{"compound": "hexagonal Al3Nb2Ti3", "space_group": "P6_3/mcm", "system": "-1.5% biaxial strain in the (10-10) plane", "method": "PBEsol", "D(E) averaged from about 0.4 eV below to about 0.4 eV above EF [states/eV per atom]": 0.871, "E_strain [meV per atom]": 4.412, "average in-plane stress (σxx + σyy)/2 (tensile > 0) [GPa]": -2.630}
{"compound": "fcc CoH", "method": "PBEsol", "magnetic moment [μ_B/atom]": 0.56}
{"compound": "hexagonal Sr2Na2CS", "space_group": "P-6", "method": "SevenNet-l3i5+D3(BJ) (machine-learned potential)", "c44 [GPa]": 28.83}
{"compound": "anti-K2NiF4-type Sr4Sb2O", "method": "PBEsol", "electron effective mass m* [m₀]": 0.20}
{"compound": "cubic ZnS", "experiment": "shear modulus = 31.5 GPa (cubic), Young's modulus = 74.5 GPa (zinc blende), C11 = 100 GPa (sphalerite, single crystal, 298 K), C12 = 65.3 GPa (single crystal, 300 K), C44 = 46.2 GPa (cubic ZnS structure)", "method": "PBEsol", "Voigt–Reuss–Hill shear modulus [GPa]": 34.89, "VRH Young's modulus [GPa]": 90.89, "c11 [GPa]": 104.8, "c12 [GPa]": 62.71, "c44 [GPa]": 48.95}
{"compound": "t-ZrO2", "experiment": "Young's modulus = 210 GPa (tetragonal, ceramic, approximate value, Y2O3-stabilised); ZrO2 (monoclinic, P21/c): shear modulus = 97 GPa (polycrystal, extrapolated to zero porosity)", "method": "PBE", "Voigt–Reuss–Hill shear modulus [GPa]": 46.76, "VRH Young's modulus [GPa]": 128.4, "c11 [GPa]": 338.6, "c12 [GPa]": 211.4, "c13 [GPa]": 53.16}
{"compound": "6H-SiC", "space_group": "P63mc", "system": "started as P63mc", "experiment": "formation enthalpy = -65.2 kJ/mol (6H, 298 K)", "method": "PBE", "remark": "doubtful: it includes the strain energy of another functional's geometry", "formation energy from the elements [eV atom⁻¹]": -0.27}
{"compound": "tetragonal NbZrO4", "space_group": "P4/mmm", "system": "+0.8% uniaxial strain along [001]", "method": "PBE", "average Poisson strain [%]": -0.161}
{"compound": "Heusler SnFe2Ti", "space_group": "Fm-3m", "system": "-0.8% biaxial strain in the (001) plane", "experiment": "unstrained SnFe2Ti (Fm-3m): volume = 14.01 Å³/atom (diffraction)", "method": "rSCAN", "average volume per atom [A^3/atom]": 13.3}
{"compound": "cubic SnNb3", "space_group": "Pm-3n", "system": "on the lattice of Nb3Ge", "method": "PBE", "D(E) averaged from about 0.2 eV below to about 0.2 eV above EF [states/eV per atom]": 1.334}
{"compound": "Ca2NF", "space_group": "P-3m1", "method": "PBE", "a-axis length [angstrom]": 3.471, "cell parameter along the c axis [angstrom]": 6.153, "density ρ [g cm⁻³]": 2.928, "mean NN distance [angstrom]": 2.459}
{"compound": "monoclinic VZrSe4", "space_group": "Pc", "system": "+1.6% biaxial strain in the (001) plane", "method": "PBEsol", "computed VBM–CBM gap [eV]": 0.00}
{"compound": "monoclinic Ag2SiTe3", "space_group": "Cc", "system": "on the lattice of Ag2GeTe3", "method": "PBEsol", "mean NN distance [angstrom]": 2.610, "mean Si-site bond distance (CN = 4) [angstrom]": 2.583}
{"compound": "trigonal CuAg2Co3", "space_group": "P3m1", "system": "+1.6% biaxial strain in the (0001) plane", "method": "MACE-MPA-0 (machine-learned potential)", "average volume per atom [A^3/atom]": 14.0}
{"compound": "tetragonal AgCsO", "space_group": "I4/mmm", "system": "+1% biaxial strain in the (001) plane", "method": "HSE06", "computed VBM–CBM gap [eV]": 2.67}
{"compound": "monoclinic Sn3HfS8", "space_group": "P2/m", "method": "PBE+D3(BJ)", "remark": "doubtful: the gap is so narrow that the bands may be crossed or inverted", "computed VBM–CBM gap [eV]": 0.12}
{"compound": "LaNi2Zn", "space_group": "P63/mmc", "system": "-2.4% biaxial strain in the (0001) plane", "method": "MACE-MPA-0 (machine-learned potential)", "average volume per atom [A^3/atom]": 16.1}
{"compound": "Cr4ZnSnC2", "space_group": "P-6m2", "method": "SevenNet-l3i5 (machine-learned potential)", "formation energy from the elements [eV atom⁻¹]": -0.10}
{"compound": "orthorhombic Al2MnMoHf2", "space_group": "Amm2", "method": "PBE", "computed VBM–CBM gap [eV]": 0.00}
{"compound": "MgZnO2", "space_group": "Cm", "method": "r2SCAN", "shortest Zn–neighbor distance in the first coordination shell [angstrom]": 1.976, "distance from Zn to its farthest first-shell neighbor [angstrom]": 1.988}
{"compound": "InGaS2", "system": "sheet", "method": "revTPSS", "remark": "doubtful", "CBM depth below vacuum [eV]": 4.30}
{"compound": "cubic AgMo3", "space_group": "Pm-3n", "method": "PET-OMat-S (machine-learned potential)", "remark": "without LO-TO splitting", "highest Γ-point phonon frequency [cm⁻¹]": 226}
{"compound": "orthorhombic Zr3HfO8", "space_group": "Amm2", "system": "-1% biaxial strain in the (001) plane", "method": "PBE", "average volume per atom [A^3/atom]": 11.2}
{"compound": "rhombohedral Sn2SrAs2", "space_group": "R-3m", "system": "+0.8% biaxial strain in the (0001) plane", "method": "revPBE+D3(BJ)", "E_strain [meV per atom]": 1.135, "average in-plane stress (σxx + σyy)/2 (tensile > 0) [GPa]": 0.838}
{"compound": "orthorhombic Ba2Cs2Cl3I3", "space_group": "Pmmm", "method": "PBE", "formation energy from the elements [eV atom⁻¹]": -2.01}
{"compound": "w-BN", "system": "+3% biaxial strain in the (0001) plane, other dimensions held", "experiment": "unstrained BN (phase not stated): band gap = 6.0 eV (indirect)", "method": "HSEsol", "computed VBM–CBM gap [eV]": 6.60}
{"compound": "monoclinic MoW3Ge2Si6", "space_group": "C2/m", "system": "-3% biaxial strain in the (100) plane", "method": "PET-OMat-S (machine-learned potential)", "average volume per atom [A^3/atom]": 13.5}
{"compound": "monoclinic SnGeSiS6", "space_group": "Cc", "system": "-3% biaxial strain in the (001) plane, other dimensions held", "method": "LAK", "remark": "doubtful", "hole eff. mass (directional harmonic avg.) [m₀]": 1.127}
{"compound": "trigonal CuAuCo", "space_group": "P3m1", "system": "at 10 GPa", "method": "PBEsol", "average volume per atom [A^3/atom]": 12.7}
{"compound": "tetragonal BiCuO2", "space_group": "P4mm", "method": "PBE", "D(E) averaged from about 0.2 eV below to about 0.2 eV above EF [states/eV per atom]": 0.183, "mean magnitude of the group velocity on the Fermi surface [10⁵ m/s]": 5.299}
{"compound": "orthorhombic Zr2ScKO6", "space_group": "Pmm2", "system": "at 12 GPa", "method": "vdW-DF2", "electron effective mass m* [m₀]": 0.95}
{"compound": "monoclinic Ga2InAlO6", "space_group": "Cm", "method": "rSCAN", "computed lowest direct bandgap [eV]": 2.453}